DFT results

We ran WC on B2 AuCd (space group Pm-3m) ((110) in-plane biaxial strain of +1%, no out-of-plane cell relaxation) and found that its density of states within about 0.2 eV of the Fermi energy is 0.252 states/eV per atom and its avg. Fermi velocity v_F is 14.98 10⁵ m/s. We ran PBE on BaAu5 (space group P6/mmm) and found that its atomic volume is 22.8 Å³/atom. When BaAu5 (P6/mmm) is measured, the volume is 21.23 Å³/atom (diffraction). We ran PBE on Hf3SnO8 (space group P-43m) (at 2.5 GPa) and found that its calculated bandgap energy is 4.28 eV. We ran PBEsol+D3 on K6NCl3 (space group Fm-3m) and found that its formation energy is -1.14 eV/atom.